Simulation summary

compound	space group	case	functional	remark	computed band gap [eV]	experiment
orthorhombic WNbO4	Cmmm	-2.4% uniaxial strain along [100]	DFT (PBE)	-	0.00	-
monoclinic ordered SnSe0.25Te1.75	Pm	on the lattice of W4SeTe7	DFT-LDA	-	0.00	-
zinc-blende YN	-	-	hybrid DFT (HSE06)	-	3.05	YN (Fm-3m): band gap 1.5 eV
rhombohedral LiAgCl2	R-3m	-	LAK	-	3.58	-
tetragonal Mo2N	I4_1/amd	-1% biaxial strain in the (001) plane	DFT (PBEsol)	-	0.00	unstrained Mo2N (phase not stated): band gap 0 eV (a metal, no gap)
rhombohedral In2S3	R-3c	-	DFT-LDA	-	0.32	In2S3 (β, I41/amd): band gap 2.0 eV
La2AlRuO6	P4/mmm	on the lattice of La2TiRuO6	DFT-LDA	-	0.00	-
cubic SnMn3N	Pm-3m	-	DFT (PBEsol)	-	0.00	-
B2 RbI	-	-	HSE06@PBE	-	4.22	RbI (rocksalt, Fm-3m): band gap 6.1 eV
wurtzite CdTe	P63mc	-2% biaxial strain in the (11-20) plane	PBE0	-	2.19	CdTe (wurtzite, P63mc): band gap 1.53 eV (nanostructure, micro-photoluminescence)
orthorhombic RbOH	Cmcm	-	PBE0@PBE	-	5.35	-
orthorhombic ZnCd2S2Se	Imm2	-2.4% uniaxial strain along [010]	HSE06@PBE	-	2.06	-
monoclinic ordered SnS0.5Se1.5	P2/m	+3.6% biaxial strain in the (001) plane, other dimensions held	HSE06@PBE	-	0.98	-
orthorhombic ordered Sn0.5Ge0.5O2	Cmmm	+2% biaxial strain in the (001) plane, other dimensions held	GW (G0W0@PBE)	-	2.09	-
CsCl-type CsBr	-	-	HSE06@PBE	-	5.34	band gap 7.3 eV (CsCl type, mostly low-temperature values)
Cd6S5Se	P3m1	-	DFT (PBEsol)	-	0.74	-
tetragonal InRbS2	I-42d	-	GW (G0W0@PBE)	-	3.19	-
tetragonal ZnBa3P2S	P4/mmm	at 1.5 GPa	PBE+D3(BJ)	-	0.30	-
orthorhombic ordered Na2S0.5Se0.5	Amm2	-	DFT (r2SCAN)	-	2.19	-
Ti3Mo3Al2C4	P3m1	at 2.5 GPa	DFT (PBE)	-	0.00	-
tetragonal ordered Sn0.5Ge0.5O	P4/nmm	-0.8% biaxial strain in the (001) plane	r2SCAN+rVV10	-	0.75	-
monoclinic Sb2Se3	C2/m	-	PBE+D2	doubtful: the gap is so narrow that the bands may be crossed or inverted	0.14	Sb2Se3 (orthorhombic, Pnma): band gap 1.2 eV
rhombohedral Al4NiCu3	R3	-	PW91	-	0.00	-
trigonal Zn2Mg2SSe3	P3m1	+1% biaxial strain in the (0001) plane	GLLB-SC	-	3.25	-